First-principles data

compound, symmetry, observed, theory, remark, cell volume per atom [Å³ per atom]
orthorhombic CsErZnTe3, "Cmcm, orthorhombic", "volume = 35.01 Å³/atom (153 K, diffraction)", vdW-DF-cx, -, 34
A15 V3Si, Pm-3n, volume = 13.15 Å³/atom (diffraction), r2SCANh, -, 13
fluorite cadmium(II) fluoride, "Fm-3m, cubic", volume = 13.03 Å³/atom (diffraction), vdW-DF3-opt2, -, 13
L12 YPt3, Pm-3m, volume = 16.84 Å³/atom (diffraction), "PET-OMATPES (a learned potential that was trained on r2SCAN), at its own relaxed structure and not DFT's", -, 17
Heusler Rh2CuSn, "Fm-3m, cubic", volume = 14.51 Å³/atom (diffraction), "PET-MAD (a learned potential that was trained on r2SCAN), at its own relaxed structure and not DFT's", -, 15
hcp hafnium, "P63/mmc, hexagonal", volume = 22.38 Å³/atom (diffraction), RPBE, -, 23
tetragonal strontium dicarbide, "I4/mmm, tetragonal", volume = 19.09 Å³/atom (diffraction), B3LYP, -, 20
alpha-cadmium phosphide, -, Cd3P2 (Pn-3m): volume = 22.25 Å³/atom (diffraction), HSEsol, -, 23
tetragonal Nd4InSbS9, "P43212, tetragonal", "volume = 23.53 Å³/atom (293 K, diffraction)", AM05, -, 23
L21 Ni2TaAl, -, -, PBE0, -, 13
Ba2InSbSe5, Cmc21, "volume = 29.56 Å³/atom (153 K, diffraction)", DFT (r2SCAN), -, 31
FeB-type thorium monosilicide, -, volume = 24.08 Å³/atom (diffraction), DFT (PBEsol), -, 24
NbF5, C2/m, volume = 14.72 Å³/atom (diffraction), optB86b-vdW, -, 14
hexagonal lanthanum oxysulfide, -, volume = 19.70 Å³/atom (diffraction), HSE06+D3, -, 19
α-magnesium bismuthide, -, -, B3LYP, -, 29
hexagonal CaMg2, "P63/mmc, hexagonal", "volume = 28.74 Å³/atom (293 K, diffraction)", optB86b-vdW, -, 28
Bi3FeMo2O12, C2/c, -, BLYP, -, 15
cubic double perovskite barium magnesium tungstate, -, volume = 13.35 Å³/atom (diffraction), DFT (PBEsol), -, 13
chalcopyrite TlCuSe2, -, volume = 24.81 Å³/atom (diffraction), optB86b-vdW, -, 26
B2 YMg, Pm-3m, volume = 27.65 Å³/atom (diffraction), MS2, -, 27
β-MgMoO4, C2/m, "volume = 13.23 Å³/atom (293 K, diffraction)", DFT (PBEsol), -, 13
hexagonal Fe2BP3O12, "P63/m, hexagonal", "volume = 11.49 Å³/atom (293 K, diffraction)", rev-vdW-DF2, -, 12
hexagonal Ti2Ga, "P63/mmc, hexagonal", volume = 16.15 Å³/atom (diffraction), DFT (PBEsol), -, 16
zircon-type YAsO4, I41/amd, volume = 12.40 Å³/atom (diffraction), SCAN, -, 13
spinel CdIn2O4, Fd-3m, volume = 13.75 Å³/atom (diffraction), optB86b-vdW, -, 14
rock-salt LaSe, Fm-3m, volume = 27.60 Å³/atom (diffraction), LAK, -, 30
B20 RuGe, "P213, cubic", -, SCAN, -, 14
rhombohedral chromium(III) oxide, "R-3c, rhombohedral", volume = 9.62 Å³/atom (diffraction), B3LYP, -, 10
manganese metasilicate clinopyroxene, -, volume = 11.39 Å³/atom (diffraction), PBE+D3, D3 may have made this false, 12
orthorhombic lanthanum gallate, -, volume = 11.74 Å³/atom (diffraction), rev-vdW-DF2, -, 12
hexagonal Lu5Ge3, "P63/mcm, hexagonal", -, AM05, -, 22
monoclinic CASN, "Cc, monoclinic", -, BLYP, -, 12